Computed values

At the PBE level, LiAuS (Fddd) ((100) plane strained biaxially by +3%, remaining dimensions unchanged) shows a calculated band gap of 1.75 eV. According to optB88-vdW, HfSSe (P-3m1) (at 2 GPa) has a calculated band gap of 0.25 eV. According to PBE0@PBE, NaAs (P212121) (at 4 GPa) (remark: doubtful: the cell may not be fully relaxed) has a calculated band gap of 1.81 eV. According to HSE06, CsPbBr2Cl (P4/mmm) has a calculated band gap of 1.92 eV. When CsPbBr2Cl (alloy, Pnma) is measured, the band gap is 2.59 eV. At the HSE06@PBE level, ordered Mg0.5Hg0.5S (P-4m2) (-3.6% isotropic strain within the (001) plane) shows a calculated band gap of 2.11 eV. According to PBE0@PBE, ordered GeSe0.5Te0.5 (R-3m) has a calculated band gap of 0.85 eV. According to LDA, Na2HCl (R-3m) has a calculated band gap of 3.72 eV. At the GW (G0W0@PBE) level, Ga4Se3S (P3m1) shows a calculated band gap of 1.84 eV. According to HSE03, Pb2ScTaO6 (P4/mmm) has a calculated band gap of 2.89 eV. At the HSE06@PBE level, ferruccite (NaBF4) (-1% isotropic strain within the (001) plane) shows a calculated band gap of 10.18 eV. At the PBE level, ordered Ge0.5Si0.5O2 (Pmmm) shows a calculated band gap of 2.60 eV. According to HSE06@PBE, monoclinic Ag2CO3 (+1.2% [100]/[010] shear strain) has a calculated band gap of 1.80 eV. In experiments on unstrained Ag2CO3 (monoclinic, P21/m), the band gap is 2.5 eV. At the HSE06 level, an atomically thin sheet of TiS2 shows a calculated band gap of 0.52 eV. According to HSE06@PBE, ordered AgTa0.5Nb0.5O3 (R-3) has a calculated band gap of 3.52 eV. At the PBE level, MnFeNi6 (P4/mmm) (+2.4% isotropic strain within the (001) plane) shows a calculated band gap of 0.00 eV. At the PBEsol level, ZrTaNbN3 (C2/c) (+1% uniaxial strain along [001], other dimensions held) shows a calculated band gap of 0.00 eV.